First-principles data

## Bi2Fe4O9 (Pbam)
PBE results
spin moment at the Fe site: 3.55 μ_B
spin moment at the O site: 0.17 μ_B
lab value: ordered moment 3.52 μB (single crystal, for Fe, 15 K, single-crystal neutron diffraction)

## Fe2MnSi (Fm-3m)
PBE+D3 results
cell parameter a: 5.540 Å
lab value: a = 5.67 Å (polycrystal, 295 K, X-ray diffraction)

## In4Se3 (Pnnm)
vdW-DF2 results
cell parameter a: 13.056 Å
b lattice parameter: 16.484 Å
cell length c: 4.305 Å
lab value: a = 15.29, b = 12.307, c = 4.081 Å (orthorhombic layered, powder XRD, on the paper's own axes)

## C14 Laves phase HfMn2
PET-OMat (a learned potential that was trained on PBE), at its own relaxed structure and not DFT's results
formation energy per atom: -0.3 eV/atom
lab value: formation enthalpy -61 kJ/mol, or -0.21 eV per atom (give or take 0.021, by direct synthesis calorimetry)

## lithium metaborate (LiBO2) (P21/c)
r²SCANh results
average volume per atom: 9 Å³ per atom
lab value: volume 9.26 Å³/atom (diffraction)

## Rb4Ge(P2S6)2 (C2/c)
BEEF-vdW results
calculated bandgap energy: 2.1 eV
lab value: Rb4Ge(P2S6)2 (monoclinic): band gap 3.0 eV

## tetragonal thallium monosulfide (I4/mcm), r2SCAN+rVV10 optimized structure
QSGW results
calculated bandgap energy: 1.7 eV
lab value: band gap 0.9 eV

## B1 strontium oxide
HSE06+D3 results
high-frequency relative permittivity: 3.39
lab value: electronic permittivity 3.31 (NaCl type)

## hexagonal Pd2Ge (P-62m)
r²SCAN0 results
net spin moment: 0.0 Bohr magnetons per atom

## Fe2BP3O12 (P63/m)
r²SCAN results
cohesion energy: 5.53 eV/atom

## thorium(IV) nitride (Th3N4) (R-3m)
r²SCAN results
average volume per atom: 17 Å³ per atom
lab value: volume 16.94 Å³/atom (diffraction)

## CuSiO3·H2O (R-3)
LDA results
average volume per atom: 9 Å³ per atom
lab value: volume 9.99 Å³/atom (diffraction)